Calculated properties

When Li2NbOsS6 (space group R3) is calculated with PBE, the atomic volume is 18.1 Å³ per atom.
When Cd2Zn3S3Te2 (space group R3m) (ε_biax = +1% in the (11-20) plane) is calculated with Stillinger-Weber (force field), the atomic volume is 25.3 Å³ per atom.
When unstrained TiO2 (P42/mnm) is measured, the volume is 10.39 Å³/atom (300 K, diffraction). When rutile TiO2 (space group P42/mnm) (-1% biaxial strain in the (001) plane) is calculated with GFN1-xTB (tight binding), the atomic volume is 9.1 Å³ per atom.
When RuPtAg2Al8 (space group C2) is calculated with PET-OMat-S (machine-learned potential), the atomic volume is 16.7 Å³ per atom.